| Crystal | Space group | System | Method | Remark | Result | observed |
|---|---|---|---|---|---|---|
| Co2Li | Fd-3m, #227 | - | r²SCAN | - | density 5.51 g/cm³; energy above competing phases 199 meV/atom; cohesive energy 3.46 eV/atom; states at Fermi level 0.67 per eV per atom | - |
| half-Heusler ZrIrAs | F-43m | - | r²SCAN | - | density 10.37 g/cm³; energy above competing phases -44 meV/atom; cohesive energy 6.29 eV/atom | - |
| Re2TaTi | R-3m, #166 | (01-18) facet | GGA-PBEsol | - | work function 4.8 eV | - |
| Os2RbO6 β-pyrochlore | - | - | GGA-PBEsol | - | computed band gap 0.0 eV | band gap 0 eV (a metal, no gap) |
| Fe4CsSe4 | Amm2, #38 | - | r²SCAN | - | density 4.61 g/cm³; energy above competing phases 19 meV/atom; cohesive energy 3.90 eV/atom | - |
| PdBa4 | I4/mmm, #139 | start: r²SCAN | G0W0@r²SCAN | - | lifetime of electrons at 2 eV by G0W0 2.7 fs; inelastic mean free path of electrons at 2 eV by G0W0 0.8 nm; lifetime of holes at 2 eV by G0W0 2.9 fs; inelastic mean free path of holes at 2 eV by G0W0 1.3 nm; inelastic mean free path of electrons at 5 eV by G0W0 0.3 nm | - |
| Ni2GaO4 | Fd-3m | - | r²SCAN | - | shear modulus 53 GPa; Young's modulus 148 GPa | - |
| YBiTiO5 | Pnma | - | HSE06+D3 | - | computed band gap 3.7 eV | - |
| BaI2O6 | Pbcn, #60 | - | r²SCAN+rVV10 | - | shear modulus 25 GPa; Young's modulus 62 GPa | - |
| Al6Zn8Cu3Ca2 | R-3m, #166 | - | phonons alone in r²SCAN, at 300 K | - | mean free path of electrons at 300 K in r2SCAN 15.2 nm | - |
| ScYSe3 | Pnma, #62 | temperature: 300 | r²SCAN | - | lattice thermal conductivity in its best direction at 300 K by the Boltzmann equation in r2SCAN 1.93 W/(m K); mean lattice thermal conductivity with one isotope of each element at 300 K by the Boltzmann equation in r2SCAN 1.72 W/(m K); share of the heat-carrying phonons' scattering that is by four-phonon collisions at 300 K by the Boltzmann equation in r2SCAN 15.3 %; free path beyond which half of the heat is carried at 300 K by the Boltzmann equation in r2SCAN 8.6 nm; lattice thermal conductivity along a at 300 K by the Boltzmann equation in r2SCAN 1.93 W/(m K); lattice thermal conductivity along b at 300 K by the Boltzmann equation in r2SCAN 1.60 W/(m K) | - |
| Ga2PTe | P-3m1 | - | r²SCAN | - | energy of formation -0.4 eV/atom | - |
| Fe2O3 | Pnnm, #58 | - | r²SCAN+U | - | net moment 0.0 μB/atom | Fe2O3 (γ, defect spinel, Fd-3m): saturation moment per atom 0.472 μB (4.2 K) |
| Ca2VO4 | Pbam | - | r²SCAN+DMFT at 600 K with no U on the anions, paramagnetic, at long wavelengths | - | long-wave refractive index by DMFT 2.18 | - |
| SnInCo4Mn2 | R-3m, #166 | (11-23) facet | r²SCAN | - | surface energy 1.7 J/m2 | - |
| open-framework Si (Si24) | - | - | r²SCAN | - | volume 21 Å³/atom | Si (Fd-3m): volume 20.02 Å³/atom (diffraction) |
| Sc2C | P-3m1 | - | HSE06+D3 | the magnetic order is undecided | largest atomic moment 0.08 μB; magnetisation 0.00 T; lead of parallel spins over the best other order -17 meV per magnetic atom | - |
| MoTiB4 | Immm, #71 | - | time-dependent r²SCAN | - | main peak of electron energy loss by TDDFT 24.8 eV | - |
| Zr24CrAl3N32 | P-3m1, #164 | - | r²SCAN, for the best-conducting or the mean polarisation | above a zero of ε1 at 0.77 eV that is too damped to count | energy of the lowest plasmon for the best-conducting or the mean polarisation 14.69 eV | - |
| CuNaO | Cmme, #67 | - | HSE | - | computed band gap 2.4 eV | - |
| AgBa2P | Fm-3m, #225 | temperature: 600, bands: hse06, carriers: holes, doping: 19 | perturbation theory (r²SCAN) | - | electronic permittivity, as AMSET was given it 19.4 | - |
| WAlO3 | R3c, #161 | - | r²SCAN+U | - | volume 10 Å³/atom | - |
| VTiPb2O6 | I4mm, #107 | - | HSE | - | computed band gap 3.3 eV | - |
| AlPtLi2 | F-43m, #216 | - | r²SCAN | - | resistivity at 300 K of a square wire 8 nm wide in r2SCAN 20.1 μΩ cm | - |